{"formula": "cubic Ti6PdSn", "sg": "#200", "xc": "vdW-DF", "computed VBM–CBM gap [eV]": 0.00}
{"formula": "orthorhombic MgZn3Se3Te", "sg": "#25", "case": "constrained to the CdZn3Se3Te lattice", "xc": "HSE06", "lowest zone-centre optic mode frequency (negative when imaginary) [cm^-1]": 51.41}
{"formula": "tetragonal Li4OBr2", "sg": "#139", "case": "under uniaxial strain of +2.25% in the [110] direction", "xc": "PBEsol", "remark": "without LO-TO splitting", "highest Γ-point phonon frequency [cm^-1]": 522}
{"formula": "MgMn2Hg2Te5", "sg": "Imm2", "xc": "r²SCAN+rVV10", "remark": "not the ground state", "electron effective mass [m_0]": 0.11}
{"formula": "monoclinic SrZn2F6", "sg": "#12", "case": "(001) in-plane biaxial strain of +2.4%", "xc": "HSE06", "computed VBM–CBM gap [eV]": 6.83}
{"formula": "zinc(II) oxide (ZnO)", "lab value": "band gap 3.37 eV (wurtzite, bulk)", "xc": "LDA", "computed VBM–CBM gap [eV]": 0.74}
{"formula": "tetragonal CaPd2P2", "sg": "#123", "lab value": "CaPd2P2 (I4/mmm): Debye temperature 278 K (single crystal, calorimetric, relaxation calorimetry)", "xc": "PET-OMat-S (machine-learned potential)", "C44 [GPa]": 22.96, "polycrystalline Poisson's ratio ν (Hill average)": 0.338, "longitudinal wave velocity of the polycrystalline aggregate [km s⁻¹]": 4.936, "transverse acoustic velocity v_T in polycrystalline form [km s⁻¹]": 2.442, "Debye temperature derived from elastic moduli [K]": 316.4}
{"formula": "tetragonal VPd2Au", "sg": "#123", "case": "under uniaxial strain of -1.5% in the [100] direction", "xc": "r²SCAN", "volume [Å³ per atom]": 15.0}
{"formula": "tetragonal cobalt disilicide (CoSi2)", "sg": "#123", "xc": "PBEsol", "remark": "without LO-TO splitting", "highest Γ-point phonon frequency [cm^-1]": 516}
{"formula": "hexagonal CuSnBi", "sg": "#186", "case": "under 1 GPa", "xc": "WC", "volume [Å³ per atom]": 23.6}
{"formula": "RbPbI3", "sg": "I4/mcm", "xc": "TASK", "computed min. direct gap [eV]": 2.599}
{"formula": "La2InSn3Al4", "sg": "Amm2", "xc": "MACE-MPA-0 (machine-learned potential)", "lowest zone-centre optic mode frequency (negative when imaginary) [cm^-1]": -36.55}
{"formula": "GeSn6C", "sg": "P3m1", "xc": "PBEsol", "lowest zone-centre optic mode frequency (negative when imaginary) [cm^-1]": 22.42}
{"formula": "A15 triniobium tin", "xc": "LDA", "D(E) averaged from about 0.4 eV below to about 0.4 eV above E_F [states/eV per atom]": 1.189}
{"formula": "cubic ordered Zn0.75Cd0.25O", "sg": "#215", "xc": "r²SCAN", "volume [Å³ per atom]": 12.9}
{"formula": "MnFe2Ni3", "sg": "P4/mmm", "xc": "r²SCAN", "D(E) averaged from about 0.2 eV below to about 0.2 eV above E_F [states/eV per atom]": 0.823, "spin polarization near the Fermi level [%]": -66.52, "largest atomic spin magnetic moment [Bohr magnetons]": 3.809}
{"formula": "Mo2S3Te", "sg": "Pm", "xc": "rVV10", "volume [Å³ per atom]": 20.7}
{"formula": "monoclinic Li2Lu2STe3", "sg": "#5", "xc": "PBEsol", "static dielectric constant": 7.5}
{"formula": "monoclinic Sn2SSeTe2", "sg": "#5", "xc": "PBEsol", "transverse acoustic velocity v_T in polycrystalline form [km s⁻¹]": 1.296, "Debye temperature derived from elastic moduli [K]": 136.6}
{"formula": "monoclinic LaSeO3Cl", "sg": "#11", "xc": "HISS", "computed VBM–CBM gap [eV]": 7.15}
{"formula": "tetragonal Au2CdGeTe4", "sg": "#121", "xc": "PBEsol", "remark": "without LO-TO splitting", "highest Γ-point phonon frequency [cm^-1]": 205}
{"formula": "rhombohedral CdHg3ZnS5", "sg": "#160", "case": "under 0.5 GPa", "xc": "r²SCAN", "volume strain ε_V [%]": -0.798}
{"formula": "half-Heusler CuMgBi", "sg": "#216", "case": "under 3 GPa", "xc": "PBEsol", "remark": "without LO-TO splitting", "highest Γ-point phonon frequency [cm^-1]": 213}
{"formula": "tetragonal Mn2NiAl3", "sg": "#123", "xc": "HSE06", "remark": "doubtful", "lowest zone-centre optic mode frequency (negative when imaginary) [cm^-1]": 117.1}